Simulation summary

Formula; Space group; Case; experimental value; Method; Result
beta-MnO2; -; -; ordered moment = 2.34 μB (rutile, for Mn, neutron scattering); PBE+U; "largest atomic moment 2.62 μB; magnetisation 0.00 T; lead of parallel spins over the best other order -11 meV per magnetic atom"
Zn2NCl; Pna21; -; -; r2SCAN+rVV10; magnetic moment 0.00 μB/atom
TiMnRh2; Fm-3m; no spin; -; r2SCAN; "density 9.43 g/cm³; cohesive energy 4.70 eV/atom; states at Fermi level 3.375 per eV per atom"
CaMg2P2 (calcium magnesium phosphide); P-3m1; -; -; HSE06; volume 21.6 Å³/atom
LaFe4Si3O12; R-3; -; -; r2SCAN+U; bulk modulus 235 GPa
BaPdC2 (barium palladium carbide); P4/nmm; -; -; r2SCAN; "shear modulus 21 GPa; Young's modulus 55 GPa"
KCuTiI6 (potassium copper titanium iodide); R3; -; -; r2SCAN+rVV10; formation energy -0.82 eV/atom
Ba2IrSi5; Amm2; -; -; r2SCAN; formation energy -0.49 eV/atom